Calculations on β-Cr2N (P-31m) with PET-OMat-S (machine-learned potential) yield an atomic volume of 10 Å³ per atom. In experiments on it, the volume is 9.97 Å³/atom (diffraction).
With PBE, we obtain for Rb (Fm-3m) an atomic volume of 74 Å³ per atom. When Rb (Im-3m) is measured, the volume is 88.37 Å³/atom (77 K, diffraction).